When Ag₃In₂GaSe₆ (space group C2) is calculated with HSE06, the calculated largest gap near EF is 1.135 eV and the calculated energy gap between occupied and unoccupied states is 1.135 eV. When a neutral O interstitial in Sn3GeSi2 (space group I-4m2) (30-atom cell) is calculated with HISS (remark: doubtful: the k-mesh, or the interpolation on it, may be too coarse), the calculated largest gap near EF is 1.172 eV and the calculated energy gap between occupied and unoccupied states is 1.172 eV. When InGaAl₄As₆ (space group P3m1) is calculated with r2SCAN0, the calculated largest gap near EF is 2.276 eV and the calculated energy gap between occupied and unoccupied states is 2.276 eV. When As-site S in Rb₂GeAs₂ (space group Ibam) (1 in every 12 substituted) is calculated with HSE06, the calculated largest gap near EF is 0.814 eV, the calculated energy gap between occupied and unoccupied states is 0.814 eV, the net μ_spin per cell is 1 μB and the highest spin moment of any atom is 0.193 μB. We ran ωB97X on B substituting for C (site 1 of 4) in AgC6F5 (space group Cmcm) (4.17% B) (remark: doubtful) and found that its calculated largest gap near EF is 6.027 eV. We ran HISS on AcHO2 (space group P21) and found that its calculated largest gap near EF is 5.740 eV and its calculated energy gap between occupied and unoccupied states is 5.740 eV. When a neutral Ag interstitial in NaAgC2 (space group P4/mmm) (32-atom cell) is calculated with LDA, the calculated largest gap near EF is 0.357 eV and the calculated energy gap between occupied and unoccupied states is 0.000 eV. When Fe-site Hf (site 2 of 2) in FeSi₂ (space group Cmce) (1 in every 16 substituted) is calculated with HSE06, the calculated largest gap near EF is 0.974 eV and the calculated energy gap between occupied and unoccupied states is 0.974 eV. When undoped FeSi2 (Cmce) is measured, the band gap is 0.87 eV (direct, optical absorption). We ran r2SCAN+rVV10 on a neutral Ge vacancy in Ba2GeO2Te2 (space group P21/m) (28-atom cell) and found that its calculated largest gap near EF is 0.638 eV and its calculated energy gap between occupied and unoccupied states is 0.638 eV. We ran RS-DDH on K2ScTlI6 (space group R3) and found that its calculated largest gap near EF is 4.347 eV and its calculated energy gap between occupied and unoccupied states is 4.347 eV. We ran r2SCAN0 on CdSnO3 (space group P21/m) and found that its calculated largest gap near EF is 3.465 eV and its calculated energy gap between occupied and unoccupied states is 3.465 eV. Experiment gives CdSnO3 (Pnma) a band gap of 3.0 eV (powder). When Ba2MgS2I2 (space group I4/mmm) is calculated with r2SCAN0, the calculated largest gap near EF is 4.278 eV and the calculated energy gap between occupied and unoccupied states is 4.278 eV. We ran HSE03 on 8H-SiC and found that its calculated largest gap near EF is 2.457 eV and its calculated energy gap between occupied and unoccupied states is 2.457 eV. As measured, it has a band gap of 2.86 eV (8H, indirect, exciton gap). We ran HSE06 on a neutral Pd vacancy defect in CsRbPdS₂ (space group Imm2) (35-site supercell) (remark: doubtful) and found that its calculated largest gap near EF is 1.332 eV. When a neutral interstitial Cu atom in ScBi₃Sb₂Te₉ (space group P3m1) (45-site supercell) is calculated with HSE06+D3(BJ), the calculated largest gap near EF is 0.738 eV and the calculated energy gap between occupied and unoccupied states is 0.000 eV. When S-site I (site 2 of 2) in 3R-MoS₂ (1 in every 32 substituted) is calculated with DD-RSH-CAM (remark: doubtful), the calculated largest gap near EF is 0.673 eV and the calculated energy gap between occupied and unoccupied states is 0.673 eV.